| Compound | Symmetry | Case | Theory | Remark | Result | measured |
|---|---|---|---|---|---|---|
| Ga$_2$InP$_3$ | No. 156 | (0001) in-plane biaxial strain of -2.25% | GW (G0W0@PBE) | - | calculated band gap 1.67 eV | - |
| AlScTa$_2$O$_8$ | No. 3 | at a pressure of 12 GPa | GGA-PBEsol | - | lattice constant a 4.599 Å; lattice constant b 5.456 Å; lattice constant c 4.902 Å; density 7.585 g/cm³; mean distance to the nearest neighbour 1.900 Å; shortest distance from Al to its first shell of neighbours 1.872 Å | - |
| Nb$_2$NAsO | No. 10 | at a pressure of 6 GPa | MACE-MPA-0 (machine-learned potential) | doubtful: it relaxed to a cell whose proportions differ from the given one's by over 8% | volume 18.2 Å³ per atom | - |
| CaFe$_2$Se$_4$ | No. 227 | - | MACE-MPA-0 (machine-learned potential) | not the ground state | bulk modulus 54 GPa | - |
| ZrAgSi2 | P4/nmm | - | PET-OMat-S (machine-learned potential) | - | volume 17.1 Å³ per atom | - |
| K$_3$Sb$_2$Cl$_9$ | No. 150 | - | HSE06@PBE | - | calculated band gap 3.15 eV | - |
| In4Se3S | P3m1 | - | HSE | - | calculated smallest direct gap 1.182 eV | - |
| Al2GaNSb2 | P3m1 | - | GGA-PBE | doubtful: the cell isn't fully relaxed | formation energy 0.09 eV per atom | - |
| Sc$_2$InAlO$_6$ | No. 146 | - | SevenNet-0 (machine-learned potential) | - | formation energy -2.90 eV per atom | - |
| PtP$_2$SnSe$_6$ | No. 5 | uniaxially strained by +0.5% along [001] | GGA-PBE | - | hole mass (harmonic mean over directions) 1.991 m_e | - |
| WMoSe$_2$Te$_2$ | No. 156 | - | PBE+D3(BJ) | - | lattice constant a 3.387 Å; lattice constant c 13.20 Å; density 8.770 g/cm³; mean distance to the nearest neighbour 2.600 Å | - |
| CuAlCr$_4$S$_8$ | No. 216 | - | GGA-PBE | without LO-TO splitting | highest zone-center phonon 398 cm⁻¹ | - |
| wurtzite GaN | - | - | GFN1-xTB (tight binding) | - | bulk modulus 98 GPa | bulk modulus = 210 GPa (wurtzite, Brillouin scattering) |
| BiMn2VO7 | Cm | +2% biaxial strain in the (001) plane, other dimensions held | PBE+U | - | magnetic moment 0.73 μB per atom | - |
| In$_3$AlO$_6$ | No. 155 | R3 atomic arrangement with 38% mixed pairs | GGA-PBE | - | electron effective mass 0.19 electron masses | - |
| TiNbAlC | P-6m2 | +2% uniaxial strain along [0001] | r²SCAN | - | density of states within about 0.2 eV of the Fermi level 0.331 states/eV per atom | - |
| SiC | P-6m2 | - | r²SCAN | - | density of states within about 0.2 eV of the Fermi level 0.264 states/eV per atom; mean Fermi velocity 11.37 10⁵ m/s | - |
| Li$_3$WCo$_4$O$_8$ | No. 12 | - | PBE+U | - | formation energy -1.77 eV per atom | - |
| In3GaAs4 | P-43m | +1.6% uniaxial strain along [111] | MACE-MPA-0 (machine-learned potential) | - | energy relative to the unstrained cell 1.848 meV/atom; uniaxial stress, positive in tension 1.312 GPa | - |
| RuFeSi2 | P4/mmm | at 6 GPa | GGA-PBE | - | calculated band gap 0.00 eV | - |
| GeHf$_5$N$_8$ | No. 216 | - | GGA-PBEsol | - | lowest optical phonon at the zone centre (negative if imaginary) 61.47 cm⁻¹; birefringence (extraordinary less ordinary index) 0.000 | - |
| Heusler VFe$_2$Sn | - | - | WC | not the ground state | magnetic moment 0.23 μB per atom | - |
| ZrSnS4 | - | sheet, +3% uniaxial strain in its plane, at right angles to a shortest lattice vector, other dimensions held | GGA-PBEsol | without LO-TO splitting | highest zone-center phonon 337 cm⁻¹ | - |
| CuSO$_4$ | No. 216 | - | GGA-PBE | - | density of states within about 0.2 eV of the Fermi level 0.974 states/eV per atom; spin polarisation near the Fermi level -99.38 %; largest spin moment on one atom 0.599 μB | CuSO4 (Pnma): ordered moment = 1 μB (for Cu, roughly, by neutron diffraction) |
| RbAuSe | No. 63 | - | HSE06@PBE | - | calculated band gap 2.60 eV | - |
| Pb$_2$CuHgO$_4$ | No. 123 | - | LDA+U | - | density of states within about 0.2 eV of the Fermi level 0.115 states/eV per atom | - |
| wurtzite MgO | No. 186 | (10$\bar{1}$0) in-plane biaxial strain of +1% | GGA-PBE | - | lattice constant c 5.164 Å; density 2.728 g/cm³; mean distance to the nearest neighbour 1.994 Å; shortest distance from O to its first shell of neighbours 1.994 Å; longest distance from O to its first shell of neighbours 2.011 Å; strain normal to the (10-10) plane -0.950 % | unstrained MgO (periclase, Fm-3m): density = 3583 kg/m³ |
| MgCdSn$_2$O$_6$ | No. 146 | - | GGA-PBE | - | hole mass (harmonic mean over directions) 2.196 m_e | - |
| SnGe$_3$ | No. 160 | uniaxially strained by -1% along [11$\bar{2}$0] | GFN1-xTB (tight binding) | - | energy relative to the unstrained cell 0.616 meV/atom; uniaxial stress, positive in tension -0.699 GPa | - |
| SnGe$_7$S$_2$Se$_6$ | No. 6 | (001) in-plane biaxial strain of -1.6% | GGA-PBEsol | doubtful: the gap is so narrow that the bands may be inverted | electron effective mass 0.23 electron masses | - |
| HfZrNb$_2$O$_8$ | No. 6 | - | r²SCAN | - | density of states within about 0.4 eV of the Fermi level 0.380 states/eV per atom | - |
| MnCoSi | No. 62 | - | rSCAN | - | density of states within about 0.4 eV of the Fermi level 0.412 states/eV per atom; spin polarisation near the Fermi level -34.65 %; largest spin moment on one atom 3.105 μB | ordered moment = 2.6 μB (for Mn, at 4.2 K, by neutron diffraction) |